With DFT (PBE), we obtain for ordered SrZr0.5Ti0.5O3 (I4/m, tetragonal) a mean atomic volume of 13.2 Å³/atom.

With DFT (PBEsol), we obtain for RbTi2CP (P4mm, tetragonal) a density of 3.298 g/cm^3, a mean distance to the closest neighbouring atom of 2.340 Å, a unit-cell parameter a of 4.038 Å, a c-axis lattice parameter of 6.921 Å and a mean first-shell distance ⟨R⟩ for the Rb site of 3.001 Å.

Calculations on Sr2ScNbO6 (I4/m, tetragonal) (+1.5% uniaxial strain along [100]) with WC yield a mean atomic volume of 13.1 Å³/atom.

Calculations on ordered In0.25Ga0.75N (P3m1, trigonal) with HSEsol yield a calculated band gap Eg of 1.64 eV. In experiments on In0.25Ga0.75N (alloy, wurtzite, P63mc), the band gap is 2.71 eV (film, spectroscopic ellipsometry).

Calculations on Fe3PtNi4 (R-3m, rhombohedral) (+2.25% biaxial strain in the (0001) plane) with DFT (PBE) yield a near-Fermi-level density of states (DOS, window half-width ≈ 0.2 eV) of 1.010 states/eV per atom, a spin polarization ratio near the Fermi energy of -68.97 % and a largest local spin magnetic moment μ_spin of 2.695 Bohr magnetons.

Calculations on GeHfO4 (P63mc, hexagonal) with SevenNet-0+D3(BJ) (machine-learned potential) yield a mean atomic volume of 25.5 Å³/atom. Experimentally, GeHfO4 (I41/a) has a volume of 10.34 Å³/atom (diffraction).

With DFT-LDA, we obtain for RuIr (Pm-3m) (on the lattice of RuTa) a net spin moment of 0.30 μB/atom.

Calculations on Fe2Ni3 (P-3m1, trigonal) (-4.5% biaxial strain in the (0001) plane) with DFT (PBE) yield a net spin moment of 0.97 μB/atom. Experiment gives unstrained Fe0.4Ni0.6 (alloy, Fm-3m) a saturation moment per atom of 1.5 μB (magnetisation).